Task: estimate the DFT-PBEsol result for the Cd$_{2}$BaP$_{2}$(11$\bar{2}$0) surface (#164) (film 6.7 angstroms in thickness).
Answer: calculated smallest direct gap 0.502 eV
Measurements on bulk Cd2BaP2 (P-3m1) find a band gap of 1.46 eV (powder, photoluminescence).

Task: estimate the DFT (LDA) result for a Se substitutional on O (next to 2 Nb and 1 W) in VWNb$_{2}$O$_{8}$ (#10) (1 out of 16).
Answer: lattice constant a 4.900 Å, lattice constant b 2.879 Å, lattice constant c 9.627 Å, mean distance from the doped site to its 3 nearest neighbours 2.405 Å and change in volume per atom 5.066 %